Crystal, Space group, Case, measured, Theory, Remark, Calculated smallest direct gap [eV]
In6Se3Te2S, Cm, "2D slab, 2-layer", -, HSE06@PBE, -, 1.623
(110) KNaSe surface, F-43m, 5.2 Å thick layer, -, HSE06@PBE, -, 2.808
(010) orthorhombic BaCl2 surface, -, 4.7 Å thick layer, -, PBEsol+D3, -, 5.762
PtSeTe, P3m1, "2D slab, layer number N = 1", -, DFT-r2SCAN, -, 1.459
AuScSSe, P3m1, "2D slab, 3-layer", -, DFT-HSE06, "doubtful: the run may have ended in a false, metastable or unconverged electronic or spin state", 0.206
SnO2, P42/nmc, "(100) surface, 10.8 Å film", SnO2 (P42/mnm): band gap = 3.5 eV (n-type electrode), RPBE, -, 0.563
ordered Zr0.5Ti0.5O2, I-4m2, -, "Zr0.5Ti0.5O2 (alloy, Pbcn): band gap = 3.65 eV (diffuse reflectance at room temperature)", DFT-PBEsol, -, 2.584
AgCu3O2, R-3m, -, -, PBEsol+U+D3, -, 0.701
(11-20) In3P2As surface, P3m1, 6.3 Å thick layer, -, HSE06@PBE, -, 1.443
ordered Hf0.75Zr0.25S2, P2/m, "2D slab, 2-layer", -, HSE06@PBE, -, 2.053
InGaNAs, -, "thin (11-20)-oriented layer, roughly 7 angstroms thick, using the ordered phase's crystallographic axes", -, DFT (LDA), -, 0.482
(010) In2GaAlN4 surface, Cm, 6.7 Å thick layer, -, HSE06@PBE, -, 1.968
(010) AuCuIn2O4 surface, C2/m, 6.6 Å thick layer, -, PBE+D3(BJ), doubtful: the gap is so narrow that the bands may be crossed or inverted, 0.124
(11-20) SnGe2S3 surface, P3m1, 7.7 Å thick layer, -, DFT-HSE06, -, 1.454
(010) Ga2AlP2As surface, Cm, 5.9 Å thick layer, -, DFT-PBEsol, -, 0.698
ordered In0.5Ga0.5S, R3m, "2D slab, layer number N = 1", -, PBE+D3(BJ), -, 2.120